DFT results

Compound  Space group  Case  measured  Functional  Result
Cs2La2S3  R-3m, No. 166  -  -  r2SCAN+rVV10  area-normalized exfoliation energy 23.0 meV/Å^2; exfoliation energy without dispersion correction 18.6 meV/Å^2
Sb8Te3  R-3m, No. 166  (0001) surface plane  -  r2SCAN+D4  surface energy per unit area 0.18 J m⁻²
Li2Mg2O3  R-3m, No. 166  -  -  DFT-r2SCAN  average volume per atom 8.6 Å3/atom
Ru6Sb3Ti5  R3m, No. 160  -  -  DFT-r2SCAN  modulus of rigidity (G) 76 GPa; E-modulus 201 GPa
MoWZr  Imma, No. 74  (101) surface plane  -  DFT-PBEsol  work function Φ 3.23 eV
AlGeSi4Ti3  I4_1/amd, No. 141  -  -  DFT-r2SCAN  mass per unit volume 4.46 g/cm3; energy relative to competing phases 8 meV per atom; N(EF) 0.30 per eV per atom
Bi4O8TeY2  Cmmm, No. 65  -  -  HSE06 with spin-orbit coupling  computed bandgap energy 0.00 eV
CaGa4O7  C2/c, No. 15  -  -  DFT-r2SCAN  net magnetization 0.00 μB/atom
C3ScTa3  I4_132, No. 214  (310) surface plane  -  DFT-PBEsol  work function Φ 3.57 eV
La2O6Te  P2_1, No. 4  -  La2O6Te (P212121): optical gap 4.3 eV (roughly, at an unstated temperature, from a diffuse-reflectance Tauc plot, on a powder)  DFT-HSE06  computed minimum direct band gap 4.86 eV; computed energy gap including spin-orbit interaction 4.84 eV
1T-SiTe2  P-3m1, No. 164  -  -  r2SCAN+rVV10  average volume per atom 27.9 Å3/atom
(C3AsN3BrF7)(C3AsN3F8)3  P1  (010) surface  -  r2SCAN+rVV10  surface energy per unit area 0.10 J m⁻²
HfTi2AlC2  P63/mmc  -  -  DFT-r2SCAN  mass per unit volume 6.61 g/cm3; cohesive energy of the solid 6.64 eV atom⁻¹; N(EF) 0.264 per eV per atom
ScInO  R-3m  -  -  DFT-r2SCAN  net magnetization 0.00 μB/atom
Al3Co  P6_3/mmc, No. 194  -  -  DFT-r2SCAN  mass per unit volume 4.22 g/cm3; energy relative to competing phases -1 meV per atom; cohesive energy of the solid 4.24 eV atom⁻¹; N(EF) 0.17 per eV per atom
Bi2O3  P4/nmm, No. 129  start: r²SCAN  Bi2O3 (α, monoclinic, P21/c): band gap 2.85 eV  GW (G0W0 from r2SCAN)  computed bandgap energy 1.02 eV